When TaAlO4 [C2/c, monoclinic] is calculated with PBEsol, the computed Eg^dir is 3.286 eV.

When the (100) facet of Ge5Si [Imm2, orthorhombic] (8.1 Å film, hydrogen-capped) is calculated with PBE0@PBE, the computed Eg^dir is 2.529 eV.

We ran PBE0@PBE on SiO2 [P21] and found that its computed Eg^dir is 8.283 eV. Experiment gives SiO2 (P42/mnm) an optical gap of 8.75 eV (single crystal, 290 K, optical absorption threshold).

When the (11-20) facet of YKF4 [R-3m, rhombohedral] (6.0 Å film) is calculated with LDA, the computed Eg^dir is 6.404 eV.